First-principles data

1. NY2 in No. 166: hybrid DFT (HSE06) volume per atom 20.8 A^3/atom
2. GaO6Y3 in No. 36, P = 12 GPa: DFT (PBEsol) volume per atom 12.2 A^3/atom
3. LaO6PbSb in No. 149, P = 10 GPa: DFT (PBEsol) volume per atom 13.8 A^3/atom
4. CuO4S in No. 82: DFT (PBEsol) volume per atom 13.1 A^3/atom; vs experimental value: CuO4S (Pnma): volume 11.30 Å³/atom (diffraction)
5. Ca3N2 in No. 164: DFT-LDA volume per atom 16.2 A^3/atom
6. Sb2Se5Sn2 in No. 8: BEEF-vdW volume per atom 30.4 A^3/atom
7. BaPtZn in No. 63: PET-MAD-S 1.6 (machine-learned potential) volume per atom 25.8 A^3/atom
8. AlNiSc2 in No. 25: DFT (r2SCAN) volume per atom 17.7 A^3/atom
9. Ag2HgSnS2Se2 in Fmm2: DFT (r2SCAN) volume per atom 26.4 A^3/atom
10. chalcopyrite AgAlSe2: DFT (PBEsol) volume per atom 24.0 A^3/atom; vs experimental value: volume 23.83 Å³/atom (diffraction)
11. CdO2Sr in No. 166: SevenNet-l3i5 (machine-learned potential) volume per atom 15.5 A^3/atom
12. ordered MgS0.6Se0.4 in No. 8: DFT (PBEsol) volume per atom 23.9 A^3/atom
13. ordered Ge0.25Si0.75O2 in No. 10: TM volume per atom 8.2 A^3/atom
14. Sr4SbTe2Cl in I4/mmm, +2.4% biaxial strain in the (100) plane: DFT (PBEsol) volume per atom 36.3 A^3/atom
15. Cu2O in Pn-3m, +1.5% biaxial strain in the (111) plane: DFT (PBEsol) volume per atom 12.7 A^3/atom; vs experimental value: unstrained Cu2O (Pn-3m): volume 12.96 Å³/atom (diffraction)
16. K2CuIrH6 in P-3m1: vdW-DF-cx volume per atom 13.7 A^3/atom